Computed values

Formula	Space group	lab value	Method	Volume per atom [Å³/atom]
InGa3As4	Amm2	-	DFT (r2SCAN)	24
ZrTaC2	P4/mmm, no. 123	-	DFT (PBE)	12
KAuCl4 (potassium gold(III) chloride)	I4/mcm, no. 140	KAuCl4 (P21/c): volume 27.61 Å³/atom (diffraction)	PET-OMAD-S+D3(BJ) (machine-learned potential)	27
HfTiSi4	Amm2	-	PET-OMat-S (machine-learned potential)	15
Hf2ZrSe6	C2/m, no. 12	-	PET-OMat-S+D3(BJ) (machine-learned potential)	24
Y2ScAlN4	R3m	-	PET-OMAD-S (machine-learned potential)	12
CaF2 (calcium difluoride)	Pmc21, no. 26	CaF2 (Fm-3m): volume 13.58 Å³/atom (diffraction)	PET-MAD-S 1.6 (machine-learned potential)	14
L10 titanium monoaluminide	-	-	PET-MAD-S 1.6 (machine-learned potential)	16
Mg2SiSe6S	R3, no. 146	-	PBE+D3(BJ)	23
Ti4CN3	R-3m, no. 166	-	DFT (r2SCAN)	10
Al2InB3Sb3As3	Cm	-	DFT (r2SCAN)	22
rock-salt hafnium(IV) carbide	Fm-3m, no. 225	-	DFT (PBE)	13
pilsenite (Bi4Te3)	-	volume 34.22 Å³/atom (diffraction)	SevenNet-l3i5 (machine-learned potential)	36
SiGe7	Cm	-	GFN1-xTB (tight binding)	24
Au3CuSn4	C2/m, no. 12	-	SevenNet-0 (machine-learned potential)	23
Ga2AlInAs3Sb	Pmm2, no. 25	-	DFT (PBEsol)	25
M'-YTaO4	P2/c	volume 12.22 Å³/atom (diffraction)	DFT-LDA	12
NaLuO2	I41/amd, no. 141	-	DFT (PBE)	13
InGaP6O18	P1, no. 1	-	MACE-MPA-0+D3(BJ) (machine-learned potential)	13
InGa3P3Sb	P1, no. 1	-	GFN1-xTB (tight binding)	24
rock-salt lanthanum monoselenide	Fm-3m, no. 225	volume 27.82 Å³/atom (diffraction)	DFT (PBEsol)	27
fcc titanium	-	Ti (P63/mmc): volume 17.66 Å³/atom (diffraction)	MACE-MPA-0 (machine-learned potential)	17
AuGaTe2	Cm, no. 8	-	DFT (PBE)	33
Pd2Ga	Pnma, no. 62	volume 14.43 Å³/atom (295 K, diffraction)	DFT (PBE)	15